First-principles data

crystal & symmetry & theory & V/N [A^3/atom] & experiment \\
\hline
Sr$_{12}$Ca$_4$BiAs$_3$Te$_{10}$ & Pm & r²SCAN+rVV10 & 36 & - \\
Sr2CaONF & Pnma & HSE06 & 17 & - \\
cesium copper selenide (Cs$_2$Cu$_3$Se$_4$) & Ibam & r²SCAN & 27 & - \\
cadmium platinum oxide (CdPtO$_3$) & R$\bar{3}$ & HSE06 & 12 & - \\
GaAl3O6 & Cm & r²SCAN & 10 & - \\
Ba$_6$Sc$_2$Al$_3$IrO$_{15}$ & P$\bar{6}$m2 & r²SCAN & 16 & - \\
SnSb$_2$O$_3$(TeO$_3$) & C2/m & r²SCAN & 18 & - \\
intermetallic Fe$_4$Co$_3$Pt & Im$\bar{3}$m & r²SCAN & 12 & - \\
Cu$_3$AsTe$_3$Se & R3m & r²SCAN & 25 & - \\
GeO & P212121 & HSE06 & 16 & - \\
beryllium cadmium tin phosphide (BeCdSn$_2$P$_4$) & I$\bar{4}$ & r²SCAN & 23 & - \\
NaGdZn6Ni12O32 & Cm & r²SCAN+U & 10 & - \\
BaAl$_2$O$_4$ (barium aluminate) & R$\bar{3}$m & r²SCAN & 15 & BaAl2O4 (P6322): volume 14.88 Å³/atom (diffraction) \\
YAsO$_4$ (yttrium arsenate) & P2$_1$/c & r²SCAN & 12 & YAsO4 (I41/amd): volume 12.40 Å³/atom (diffraction) \\
Ba$_3$SnGe$_3$Se & Fmm2 & r²SCAN & 33 & - \\
Cd2GaTaN4 & I-4 & r²SCAN & 14 & - \\
Rb7Al6Si6 & Fmmm & r²SCAN+rVV10 & 40 & - \\
cotunnite-type SnCl2 & Pnma & r²SCAN+rVV10 & 26 & volume 26.49 Å³/atom (diffraction) \\
radium indium selenide (Ra$_3$In$_4$Se$_5$) & P$\bar{3}$m1 & r²SCAN+rVV10 & 33 & - \\
Na$_2$La$_2$Mn$_2$AlO$_{10}$ & I4mm & r²SCAN & 11 & - \\
sodium barium chromium phosphide (NaBa$_2$Cr$_4$P$_4$) & I4mm & r²SCAN+rVV10 & 21 & - \\
cesium palladium silver sulfide (CsPd$_{12}$Ag$_3$S$_2$) & P$\bar{3}$ & r²SCAN & 19 & - \\
Hg3GeP2Se2 & P-4m2 & r²SCAN & 26 & - \\
Rb2Sr2Ca5 & P4/nmm & r²SCAN+rVV10 & 57 & - \\
lithium lanthanum germanide (Li$_2$La$_2$Ge$_3$) & Cmcm & r²SCAN & 22 & volume 21.55 Å³/atom (200 K, diffraction) \\
DySe$_2$ (dysprosium diselenide) & P4/nmm & r²SCAN & 23 & - \\
magnesium hafnium telluride (Mg$_4$HfTe$_6$) & P$\bar{3}$1m & r²SCAN+rVV10 & 27 & - \\
vanadium ruthenium boride (V$_2$RuB$_2$) & Pmmn & GGA-PBEsol & 10 & - \\
hafnium vanadium oxide (HfVO$_3$) & R$\bar{3}$ & r²SCAN+U & 12 & - \\
intermetallic CaGdTl$_2$ & P4/mmm & r²SCAN & 28 & - \\
Hf$_3$TiPoTe & P4mm & r²SCAN+D4 & 25 & - \\
SrPbHfGeO6 & F-43m & r²SCAN & 12 & - \\